First-principles data

hybrid DFT (HSE06) predicts that Cr3GaP (space group No. 221) has a computed E_g of 0.0 eV.
r2SCAN+rVV10 predicts that GeZnO2 (space group No. 99) (remark: doubtful) has a m_h* (harmonic average over directions) of 0.954 mₑ.
PET-OMAD-S (machine-learned potential) predicts that Sn5Si7 (space group P3m1) (-1.6% biaxial strain in the (10-10) plane) has an E_strain of 4.390 meV/atom and an average in-plane stress (σ_xx + σ_yy)/2 (tensile > 0) of -1.748 GPa.
DFT-PBE predicts that In3Al2As2Sb3 (space group Imm2) (-2.25% biaxial strain in the (001) plane, other dimensions held) has a nearest-neighbor distance averaged over all atoms of 2.639 Å, a shortest center-to-vertex distance in the As coordination polyhedron of 2.515 Å and a longest As bond length in the first coordination shell of 2.662 Å.
PET-OMat-S (machine-learned potential) gives Pb2CdSe3 (space group No. 71) a formation energy per atom of -0.5 eV/atom.
DFT (r2SCAN) gives Nb2CN (space group No. 156) a density of electronic states g(E) within roughly 0.2 eV on either side of the Fermi level of 0.641 states/eV per atom.
PET-OMat-S (machine-learned potential) gives AgIn (space group No. 123) a mean atomic volume of 21 Å³ per atom.
GFN1-xTB (tight binding) predicts that 33R-SiC (space group R3m) (-1.5% uniaxial strain along [11-20]) has a m_h* (harmonic average over directions) of 1.092 mₑ. In experiments on unstrained SiC (6H, P63mc), the hole mass is 1 m_e (single overall value).
DFT-PBEsol gives GeSi5C6 (space group P3m1) (-1.5% uniaxial strain along [11-20]) an average strain perpendicular to the loading direction of 0.228 %.
DFT-PBEsol gives melilite-type Ba2CoSi2O7 a cell parameter a of 8.204 Å, a cell length c of 5.408 Å, a D_calc of 4.578 g/cm^3, a nearest-neighbor distance averaged over all atoms of 1.832 Å, a shortest center-to-vertex distance in the Si coordination polyhedron of 1.613 Å and a longest Si bond length in the first coordination shell of 1.679 Å. Experiment gives it a = 8.171, c = 5.337 Å (293 K, diffraction).
DFT-PBEsol gives Ti4Co7Ge6 (space group No. 229) (applied [110]–[001] shear of +4.5%) a nearest-neighbor distance averaged over all atoms of 2.409 Å, a shortest center-to-vertex distance in the Ti coordination polyhedron of 2.628 Å and a longest Ti bond length in the first coordination shell of 2.773 Å.
MS2 predicts that GeF4 (space group No. 139) (P = 2 GPa) has a computed E_g of 4.4 eV.
r2SCAN+rVV10 gives a 2D form of WMoS2Se2 (remark: doubtful) an EA of 3.8 eV.
DFT-PBE gives cubic ZrN a C44 of 116.4 GPa, a VRH Poisson's ratio of 0.252, a longitudinal wave speed c_L in a polycrystal of 7.892 km/s, a speed of sound (shear waves, polycrystal) of 4.542 km/s and a Debye characteristic temperature from elastic data of 653.4 K. Measurements on it find a C44 of 138 GPa (295 K, neutron scattering), a Poisson's ratio of 0.25 and a Debye temperature of 515 K (B1, calorimetric, computed per mole of metal atoms only, low-temperature specific heat).
DFT-PBEsol predicts that CdHgSTe (space group No. 156) has a cell parameter a of 4.373 Å, a cell length c of 7.171 Å, a D_calc of 6.609 g/cm^3, a nearest-neighbor distance averaged over all atoms of 2.605 Å, a shortest center-to-vertex distance in the S coordination polyhedron of 2.516 Å and a longest S bond length in the first coordination shell of 2.628 Å.
vdW-DF-C09 predicts that tetradymite-type Sb2SeTe2 (space group No. 166) ((0001) biaxial strain, ε = -0.8%) (remark: without LO-TO splitting) has a top zone-centre optical mode of 188 cm^-1. In experiments on unstrained Sb2SeTe2 (rhombohedral tetradymite-type, R-3m), the highest zone-centre phonon is 168 cm⁻¹ (300 K, polarised micro-Raman).
r2SCAN+rVV10 gives MgFeO3 (space group No. 148) ((0001) biaxial strain, ε = +1.5%) a total magnetic moment per atom of 0.4 μB per atom.
PW91 gives Ta2VN3 (space group No. 174) (remark: doubtful) a density of electronic states g(E) within roughly 0.2 eV on either side of the Fermi level of 0.202 states/eV per atom.
PBE+D3(BJ) predicts that HfSSe (space group No. 10) (uniaxial strain ∥ [001]: +0.5%) has an E_strain of 0.200 meV/atom and a uniaxial stress σ (positive in tension) of 0.618 GPa.
DFT-PBE predicts that AlAg (space group No. 123) has a formation energy per atom of 0.0 eV/atom.
PET-OMat-S (machine-learned potential) gives Co2PtPd (space group Cmmm) an isotropic shear modulus μ (Hill approximation) of 88.32 GPa, a modulus of elasticity (Hill average) of 222.3 GPa, a VRH Poisson's ratio of 0.259, a longitudinal wave speed c_L in a polycrystal of 4.563 km/s, a speed of sound (shear waves, polycrystal) of 2.603 km/s and a Debye characteristic temperature from elastic data of 363.0 K.
GFN1-xTB (tight binding) gives TaSi4C3Ge2 (space group No. 156) a mean atomic volume of 15 Å³ per atom.
MACE-MPA-0 (machine-learned potential) gives NaAgSe (space group P4/nmm) (+1.5% biaxial strain in the (001) plane) an E_strain of 1.491 meV/atom and an average in-plane stress (σ_xx + σ_yy)/2 (tensile > 0) of 0.682 GPa.
optB88-vdW gives cubic K2SnCl6 (space group No. 225) a computed E_g of 2.4 eV.